Computed values

tetragonal Rb<sub>2</sub>FeBr<sub>4</sub> (space group I4/mmm) by MACE-MPA-0 (machine-learned potential) (remark: not the ground state) → V/N 35.0 Å3/atom
hexagonal TiNbC<sub>2</sub> (space group P-6m2) by PBEsol → V/N 12.4 Å3/atom
CuSnBi (space group F-43m) by PBEsol → V/N 23.7 Å3/atom
CuPt-type InAlP<sub>2</sub>, at 1.5 GPa by PBEsol → V/N 22.4 Å3/atom
InTe (space group R-3m) by r²SCAN+D3(BJ) → V/N 36.1 Å3/atom; vs experimental value: InTe (Fm-3m): volume = 29.22 Å³/atom (diffraction)
rhombohedral HgAl<sub>4</sub>As<sub>4</sub>Se (space group R3m) by SCAN+rVV10 → V/N 23.7 Å3/atom
tetragonal TaVSi<sub>2</sub>As<sub>2</sub> (space group P4mm) by PET-OMAD-S (machine-learned potential) → V/N 15.0 Å3/atom
BeZn3Se2STe (space group Cm) by PBEsol → V/N 21.4 Å3/atom
Ta2CSe2 (space group C2/m) by rVV10 → V/N 17.9 Å3/atom
Na (space group Im-3m), -2.25% biaxial strain in the (111) plane by vdW-DF3-opt1 (remark: doubtful: the k-mesh, or the interpolation on it, may be too coarse) → V/N 34.5 Å3/atom; vs experimental value: unstrained Na (Im-3m): volume = 39.49 Å³/atom (293 K, diffraction)
tetragonal LaRu<sub>2</sub>Si<sub>2</sub>N (space group I4/mmm), -3% uniaxial strain along [110] by optB88-vdW → V/N 16.1 Å3/atom
orthorhombic Al<sub>3</sub>Ga<sub>2</sub>PAs<sub>4</sub> (space group Imm2), at 0.5 GPa by GFN1-xTB (tight binding) → V/N 22.2 Å3/atom
monoclinic Al<sub>4</sub>NP<sub>2</sub>As (space group Cm) by GFN1-xTB (tight binding) → V/N 19.0 Å3/atom
tetragonal BaAl<sub>2</sub>Te<sub>4</sub> (space group I422) by BEEF-vdW → V/N 37.1 Å3/atom; vs experimental value: BaAl2Te4 (P4/nbm): volume = 34.77 Å³/atom (diffraction)
hexagonal BiSeBr (space group P6<sub>3</sub>mc), +1.5% biaxial strain in the (0001) plane by PET-MAD-S 1.6+D3(BJ) (machine-learned potential) → V/N 31.9 Å3/atom
Cu2HgSnS3Te (space group Cm) by PBEsol → V/N 22.8 Å3/atom
tetragonal Ta<sub>4</sub>N<sub>3</sub> (space group I4/mmm) by SG4 → V/N 11.6 Å3/atom
rocksalt CaO, +2% biaxial strain in the (110) plane by r2SCAN → V/N 14.3 Å3/atom; vs experimental value: unstrained CaO (Fm-3m): volume = 13.91 Å³/atom (diffraction)
tetragonal CsCaBrCl<sub>2</sub> (space group P4/mbm) by PBEsol+D3(BJ) → V/N 29.9 Å3/atom
orthorhombic InAl<sub>3</sub>P<sub>2</sub>Sb<sub>2</sub> (space group Cmm2) by PBE0 → V/N 25.8 Å3/atom
orthorhombic GaAl<sub>5</sub>As<sub>6</sub> (space group C222) by PET-MAD-S 1.6+D3(BJ) (machine-learned potential) → V/N 22.6 Å3/atom
cubic LiNi<sub>4</sub>Sb (space group F-43m) by PET-OMat-S (machine-learned potential) → V/N 13.0 Å3/atom
In5N2AsSb2 (space group R3m) by PET-OMat-S (machine-learned potential) → V/N 26.0 Å3/atom
γ-GaSe (space group R3m), +1.6% uniaxial strain along [1-100] by MACE-MPA-0+D3(BJ) (machine-learned potential) → V/N 24.8 Å3/atom; vs experimental value: unstrained GaSe (P63/mmc): volume = 24.24 Å³/atom (diffraction)
orthorhombic GeSn<sub>3</sub>O<sub>8</sub> (space group Pmmm) by PBEsol → V/N 11.5 Å3/atom
trigonal TiTa<sub>3</sub>C<sub>2</sub>P<sub>2</sub> (space group P3m1) by MACE-MPA-0 (machine-learned potential) → V/N 13.1 Å3/atom
stannite Cu<sub>2</sub>HgSiTe<sub>4</sub> by HSE06 → V/N 28.2 Å3/atom
monoclinic KSiH<sub>3</sub> (space group P2<sub>1</sub>/m) by PBEsol → V/N 15.2 Å3/atom; vs experimental value: KSiH3 (Pnma): volume = 16.26 Å³/atom (diffraction)
orthorhombic Sr<sub>2</sub>SnO<sub>4</sub> (space group Cmce) by PBEsol → V/N 14.8 Å3/atom
trigonal Ru<sub>2</sub>NiAl<sub>3</sub> (space group P-3m1), +1.5% biaxial strain in the (0001) plane by PBEsol → V/N 12.9 Å3/atom
CdSiP<sub>2</sub> chalcopyrite, +1.5% uniaxial strain along [100] by BLYP → V/N 23.3 Å3/atom
tetragonal HgAu<sub>5</sub>Cu<sub>2</sub> (space group I4/mmm) by r2SCAN → V/N 16.5 Å3/atom